Calculated properties

| Formula | Symmetry | Case | Method | Remark | Result | experiment |
|---|---|---|---|---|---|---|
| CaMg2Sb2 | P-3m1 | under biaxial strain of +0.75% in the (0001) plane | PBEsol | doubtful | mean clamped-ion dielectric constant 10.78; directionally averaged long-wavelength refractive index 3.283 | - |
| TiO2 (titania) | Fd-3m | under biaxial strain of +0.75% in the (001) plane | PBE | - | mean clamped-ion dielectric constant 3.176; directionally averaged long-wavelength refractive index 1.782; n_e − n_o -0.020 | unstrained TiO2 (phase not stated): refractive index 2.71 (polymorph); unstrained TiO2 (rutile, P42/mnm): electronic permittivity 7.37 (weighted mean over directions), size of the birefringence 0.287 (visible) |
| KInSe2 | P-4m2 | - | PBEsol | doubtful | mean clamped-ion dielectric constant 5.110; directionally averaged long-wavelength refractive index 2.260 | - |
| delafossite CuRhO2 | R-3m | +1.5% shear strain between [0001] and [1-100] | PBEsol | doubtful | mean clamped-ion dielectric constant 12.01; directionally averaged long-wavelength refractive index 3.466 | - |
| 4H-silicon carbide | - | under biaxial strain of +1% in the (10-10) plane | PBE | - | mean clamped-ion dielectric constant 7.116 | unstrained SiC (4H, P63mc): electronic permittivity 6.56 (in the basal plane) |
| Cd3ZnS4 | P-43m | at 6 GPa | PBEsol | - | mean clamped-ion dielectric constant 6.356 | - |
| wurtzite AlAs | P63mc | +2% biaxial strain in the (0001) plane | PBE | doubtful | mean clamped-ion dielectric constant 9.702; directionally averaged long-wavelength refractive index 3.115 | unstrained AlAs (F-43m): refractive index 2.95 (at 850 nm); unstrained AlAs (sphalerite, F-43m): electronic permittivity 8.16 (extrapolated to high frequency) |
| K2TaNbO6 | Fm-3m | under 2.5 GPa | PBEsol | - | mean clamped-ion dielectric constant 5.838; directionally averaged long-wavelength refractive index 2.416; n_e − n_o 0.000 | KTa0.5Nb0.5O3 (alloy): refractive index 2.275 (film, at 488 nm) |
| MgZn3O4 | P3m1 | under biaxial strain of +0.5% in the (0001) plane | PBE | doubtful | mean clamped-ion dielectric constant 4.443 | - |
| Sb2S3 (antimony sulfide) | C2/m | under biaxial strain of +1.5% in the (001) plane | PBE+D3(BJ) | doubtful | mean clamped-ion dielectric constant 13.56; directionally averaged long-wavelength refractive index 3.683 | unstrained Sb2S3 (amorphous): refractive index 2.943 (at 800 nm, ellipsometry); unstrained Sb2S3 (phase not stated): electronic permittivity 7.2 (single crystal, in the basal plane, 90 K, far-infrared reflectivity) |
| w-boron nitride | P63mc | uniaxially strained by +2% along [0001], zero transverse strain | PBE | - | mean clamped-ion dielectric constant 4.579 | unstrained BN (cubic): electronic permittivity 4.5 (polycrystal, 298 K, hot-pressed compact of crystallites, infrared reflectivity oscillator analysis) |
| Ba2ScTaO6 | P4/mmm | -1.2% biaxial strain in the (001) plane | PBEsol | doubtful | mean clamped-ion dielectric constant 5.118; directionally averaged long-wavelength refractive index 2.262 | - |
| cubic STO | Pm-3m | - | PBE | - | mean clamped-ion dielectric constant 6.216 | electronic permittivity 5.1 (cubic perovskite, single crystal, ellipsometry) |
| nitratine (sodium nitrate) | - | under 6 GPa | PBE | - | mean clamped-ion dielectric constant 2.391; directionally averaged long-wavelength refractive index 1.546; n_e − n_o -0.246 | NaNO3 (R-3c) at ambient pressure: size of the birefringence 0.25 (at 589 nm); NaNO3 (nitratine, R-3c) at ambient pressure: refractive index 1.5 (at 589 nm, mean refractive index) |
| Na3PS4 | I-43m | +4.5% uniaxial strain along [111] | PBE | - | mean clamped-ion dielectric constant 4.274; directionally averaged long-wavelength refractive index 2.067; n_e − n_o -0.017 | - |
| AlB3N4 | R3m | - | PBE+D3(BJ) | - | mean clamped-ion dielectric constant 4.824 | - |
| sphalerite zinc telluride | - | - | PBE | doubtful | mean clamped-ion dielectric constant 9.065; directionally averaged long-wavelength refractive index 3.011 | electronic permittivity 7.28 (sphalerite), refractive index 2.7 (cubic, at 10600 nm) |
| AlBNP | P3m1 | under biaxial strain of -3% in the (0001) plane | PBEsol | doubtful | mean clamped-ion dielectric constant 7.585; directionally averaged long-wavelength refractive index 2.754 | - |
| marcasite-type osmium diphosphide | Pnnm | uniaxially strained by +2% along [100], zero transverse strain | r2SCAN | doubtful | mean clamped-ion dielectric constant 16.34; directionally averaged long-wavelength refractive index 4.043 | - |
| TiGeO4 | Cmmm | under biaxial strain of -0.5% in the (010) plane | PBEsol | doubtful | mean clamped-ion dielectric constant 5.944 | - |
| zinc-blende gallium(III) nitride | F-43m | at the lattice parameters of AlN | PBEsol | - | mean clamped-ion dielectric constant 5.515; directionally averaged long-wavelength refractive index 2.348; n_e − n_o 0.000 | unstrained GaN (sphalerite, F-43m): refractive index 2.3 (298 K, average between LO phonon and gap (n infinity)); unstrained GaN (zinc blende, F-43m): electronic permittivity 5.35 (single crystal, 300 K) |
| Cs2HfI6 (caesium hafnium iodide) | Fm-3m | under biaxial strain of +2% in the (110) plane | PBEsol | - | mean clamped-ion dielectric constant 4.329; directionally averaged long-wavelength refractive index 2.081 | - |
| MoSeTe | P63mc | - | PBE+D3(BJ) | doubtful | mean clamped-ion dielectric constant 16.55; directionally averaged long-wavelength refractive index 4.069 | - |
| PbGeSi2O8 | C2/m | - | PBEsol | doubtful | mean clamped-ion dielectric constant 4.651; directionally averaged long-wavelength refractive index 2.157 | - |